DFT results

Compound & Space group & System & Functional & Remark & Theoretical electronic band gap [eV] & experiment \\
\hline
fluorite-type strontium chloride & - & - & HSE06@PBE & - & 6.47 & band gap = 7.5 eV \\
Sn$_{2}$GeTe$_{3}$ & P$\bar{3}$m1 & - & PBE & doubtful: the gap is so narrow that the bands may be crossed or inverted & 0.11 & - \\
Si4GeSn3 & Cmm2 & +1.6% biaxial strain in the (001) plane & revTPSS & - & 0.00 & - \\
LaBiGa$_{2}$O$_{6}$ & P$\bar{3}$m1 & - & HSE06@PBE & - & 3.25 & - \\
ilmenite-type calcium tin oxide & - & +0.5% strain applied along the [0001] axis & HSE06@PBE & - & 4.73 & unstrained CaSnO3 (R-3): band gap = 4.4 eV (powder, optical absorption) \\
AuLi & P6$_{3}$/mmc & - & PBE+D3(BJ) & - & 0.00 & - \\
Sc$_{3}$InN$_{4}$ & C2/m & - & GLLB-SC & - & 2.55 & - \\
wurtzite aluminum nitride & - & under biaxial strain of +1% in the (10$\bar{1}$0) plane & B3LYP & - & 5.91 & unstrained AlN (adamantine, P63mc): band gap = 6.2 eV (300 K) \\
GaSc$_{3}$N$_{4}$ & I4/mmm & - & LAK & - & 1.23 & - \\
pyrochlore-type lanthanum zirconate & - & +3% strain applied along the [001] axis & HSE06 & - & 5.51 & - \\
ScVC2 & R-3m & +1.5% biaxial strain in the (0001) plane, other dimensions held & PBEsol & - & 0.00 & - \\
Ba$_{2}$SrZr$_{3}$O$_{9}$ & P4/mmm & - & HSE06 & - & 4.67 & - \\
Sn3GeS2Se6 & P-3m1 & +0.8% biaxial strain in the (0001) plane & PBE0@PBE & - & 1.19 & - \\
GaAl$_{5}$PAs$_{5}$ & P3m1 & - & revPBE+D3 & - & 0.00 & - \\
GeSi$_{2}$ & C2/m & +3% strain along the [100] axis, no transverse cell relaxation & r2SCAN & - & 0.51 & - \\
CdZn3S3Se & Pm & +1% biaxial strain in the (001) plane & HSE06@PBE & - & 2.67 & - \\
Ni$_{3}$AgIn$_{6}$ & P3m1 & under biaxial strain of -3.6% in the (11$\bar{2}$0) plane & PBE & - & 0.00 & - \\
Ga2TeSe & P3m1 & at 6 GPa & HSE06@PBE & - & 0.74 & GaTe0.5Se0.5 (alloy, monoclinic, C2/m): band gap = 1.8 eV (nanostructure, photoluminescence) \\
Mg$_{3}$Zn$_{5}$O$_{8}$ & Pm & - & HSE06@PBE & - & 3.46 & - \\
MnGeS$_{2}$ & C2/m & under biaxial strain of -1% in the (001) plane & WC & doubtful: the gap is so narrow that the bands may be crossed or inverted & 0.13 & - \\
In$_{2}$GaAlO$_{6}$ & P$\bar{6}$m2 & P = 6 GPa & MS2 & - & 2.02 & - \\
BaMgTi$_{2}$O$_{6}$ & Pmm2 & - & GW (G0W0 from PBE) & - & 4.73 & - \\
In$_{2}$Ga$_{3}$AlN$_{6}$ & Cm & under biaxial strain of -1.5% in the (001) plane & HSE06@PBE & - & 2.17 & - \\
Ba$_{2}$ZrTiO$_{6}$ & P4mm & +2% strain along the [100] axis, no transverse cell relaxation & HSE03 & - & 3.72 & unstrained Ba2ZrTiO6 (alloy, Pm-3m): band gap = 3.3 eV (diffuse reflectance) \\